Calculated properties

## ReSSe [P63mc]
PBE+D3(BJ) results
bulk modulus: 55 GPa

## B2 RhAl [Pm-3m]
GGA-PBE results
bulk modulus: 194 GPa

## Fe6PtNi [P4/mmm]
GGA-PBEsol results
lattice constant a: 3.914 Å
density: 10.35 g/cm³
mean distance to the nearest neighbour: 2.468 Å
shortest distance from Ni to its first shell of neighbours: 2.444 Å
longest distance from Ni to its first shell of neighbours: 2.444 Å

## TiCrN2 [P4/mmm]
SevenNet-l3i5 (machine-learned potential) results
volume: 9 Å³/atom

## CoPtNi [Imm2], -0.75% uniaxial strain along [100]
GGA-PBEsol results
lattice constant a: 2.602 Å
lattice constant b: 3.588 Å
lattice constant c: 7.753 Å
density: 14.35 g/cm³
mean distance to the nearest neighbour: 2.532 Å
shortest distance from Ni to its first shell of neighbours: 2.529 Å

## SnCdTe2 [R-3m]
LDA (VWN) results
density of states within about 0.2 eV of the Fermi level: 0.281 states/eV per atom
mean Fermi velocity: 6.388 10⁵ m/s

## GeBi3SbS7 [P3m1]
optB88-vdW results
electron effective mass: 0.23 m_e

## Zr2Si4CGe5 [P3m1]
GGA-PBE results
density: 4.930 g/cm³
mean distance to the nearest neighbour: 2.347 Å
lattice constant a: 3.296 Å
lattice constant c: 23.99 Å
mean distance from the Zr site to its 4 nearest neighbours: 2.831 Å

## Sr2RuNbO6 [P4/mmm], -1% uniaxial strain along [110]
PW91 results
remark: doubtful
spin polarisation near the Fermi level: -46.27 %

## GaNbO4 [P2/m]
PBE+D3(BJ) results
theoretical smallest direct gap: 2.668 eV

## EuBaTi2O6 [P4/mmm]
GGA-PBEsol results
theoretical band gap: 0.0 eV

## LiAlGe [F-43m]
WC results
density of states within about 0.2 eV of the Fermi level: 0.029 states/eV per atom

## NaCl-type CsBr
GGA-PBE results
electron effective mass: 0.39 m_e

## Pd3AgCu2Sn2 [Pm], +1.6% biaxial strain in the (001) plane
GGA-PBE results
remark: doubtful
shortest distance from Cu to its first shell of neighbours: 2.730 Å

## Au2PdSn [Fm-3m]
SevenNet-0 (machine-learned potential) results
formation energy: -0.1 eV/atom

## Cd4S3Se [P3m1]
PET-OMat-S+D3(BJ) (machine-learned potential) results
volume: 26 Å³/atom

## MgO, -1.5% uniaxial strain along [110]
PBE+D3(BJ) results
hole mass (harmonic mean over directions): 0.865 m_e
energy relative to the unstrained cell: 2.302 meV/atom
uniaxial stress, positive in tension: -4.954 GPa

## MoSeTe [P-3m1]
GGA-PBE results
theoretical band gap: 0.3 eV

## Li2BiNbS6 [R3]
SevenNet-l3i5 (machine-learned potential) results
formation energy: -0.6 eV/atom

## Fe7Co [Im-3m]
GGA-PBEsol results
volume: 11 Å³/atom

## NaVGe3O8 [P-1]
PBE+U results
volume: 15 Å³/atom

## CdZn4Se5 [I-4m2], -3% biaxial strain in the (100) plane
r²SCAN results
theoretical band gap: 1.6 eV
observed: Cd0.2Zn0.8Se (alloy, zincblende, F-43m): band gap = 2.37 eV (film, 300 K, spectroscopic ellipsometry)

## CdZn2SSe2 [P3m1]
r²SCAN results
remark: without LO-TO splitting
highest zone-center phonon: 311 cm-1

## Sn2SSe [Pmn21], -1% uniaxial strain along [001]
rev-vdW-DF2 results
longest distance from S to its first shell of neighbours: 2.721 Å
mean transverse strain: 0.288 %

## CaCuS2 [P4/mmm]
WC results
remark: doubtful
density of states within about 0.2 eV of the Fermi level: 0.298 states/eV per atom
mean Fermi velocity: 6.316 10⁵ m/s

## TiVO4 [Imm2]
PET-OMat-S (machine-learned potential) results
energy relative to the C2/c structure: 5.15 meV/atom

## Ga4PAs3 [Amm2], +3% biaxial strain in the (001) plane
PBE0@PBE results
theoretical smallest direct gap: 1.735 eV
observed: Ga4PAs3 (alloy, F-43m): band gap = 1.72 eV (film, photoluminescence)

## WFeB [Fmmm]
r²SCAN results
density of states within about 0.4 eV of the Fermi level: 0.433 states/eV per atom
largest spin moment on one atom: 2.589 μB
observed: WFeB (Pnma): ordered moment = 0.8 μB (for Fe, 8 K, neutron powder diffraction)

## Ti2AgCu [P4mm]
r²SCAN results
density of states at the Fermi level: 0.582 states/eV per atom
mean Fermi velocity: 3.834 10⁵ m/s

## W4S3Se5 [P3m1], P3m1 order with 10% unlike pairs
WC results
remark: doubtful: it includes the strain energy of another functional's geometry
energy relative to the P3m1 order with 30% unlike pairs: 3.270 meV/atom

## Ga2AlN3 [P3m1], +1.5% uniaxial strain along [11-20]
LDA results
lattice constant a: 3.128 Å
lattice constant c: 7.646 Å
density: 5.290 g/cm³
mean distance to the nearest neighbour: 1.906 Å
shortest distance from Al to its first shell of neighbours: 1.879 Å
longest distance from Al to its first shell of neighbours: 1.910 Å

## Sr2HfRuO6 [I4/m]
revPBE results
remark: doubtful: it includes the strain energy of another functional's geometry
formation energy: -2.5 eV/atom